First-principles data

[LDA] PbBrI (P3m1): average volume per atom = 35.7 Å³ per atom
[PBE] Ge7Si (Cmm2), biaxially strained by -1% in the (001) plane: average volume per atom = 23.6 Å³ per atom
[PBE] Ba2ZrNbO6 (P4/mmm): average volume per atom = 14.6 Å³ per atom
[PBEsol] rock-salt PbTe, +1.2% uniaxial deformation along [001] (remark: without LO-TO splitting): maximum zone-center phonon frequency (no LO-TO splitting) = 43 cm^-1; vs experiment: unstrained PbTe (rock salt, Fm-3m): highest zone-centre phonon 18 cm⁻¹ (5 K, optical spectroscopy)
[LDA] GeSiN2O (Cm), (001)-plane biaxial strain: -1.5%, cell clamped out of plane (remark: doubtful): hole eff. mass (directional harmonic avg.) = 3.591 mₑ
[r2SCAN] Y2Sc2InN5 (C2/m) (remark: doubtful: it includes the strain energy of another functional's geometry): ΔEf = -1.63 eV/atom
[PBE] TiCo (Pm-3m) (remark: not the ground state): Debye temperature ΘD from the average sound velocity = 453.6 K; vs experiment: Debye temperature 400 K (from elastic constants, quoted from Siethoff)
[PET-OMAD-S (machine-learned potential)] SnGe2N4 (R3m), +2.4% shear strain between [1-100] and [11-20]: total energy per atom referenced to zero strain = 2.745 meV atom⁻¹, shearing stress (τ) = 3.190 GPa
[MACE-MPA-0+D3(BJ) (machine-learned potential)] CuSbBr4 (P2/m): ΔEf = -0.68 eV/atom
[PBE+U] Y2RuMnO6 (Fm-3m) (remark: doubtful): average DOS within approximately ±0.2 eV of the Fermi level = 0.386 states/eV per atom
[BLYP] PbPtSe4, sheet: E_vac − E_CBM = 5.07 eV
[PBEsol] Cu2O (Pn-3m): average volume per atom = 12.5 Å³ per atom; vs experiment: volume 12.96 Å³/atom (diffraction)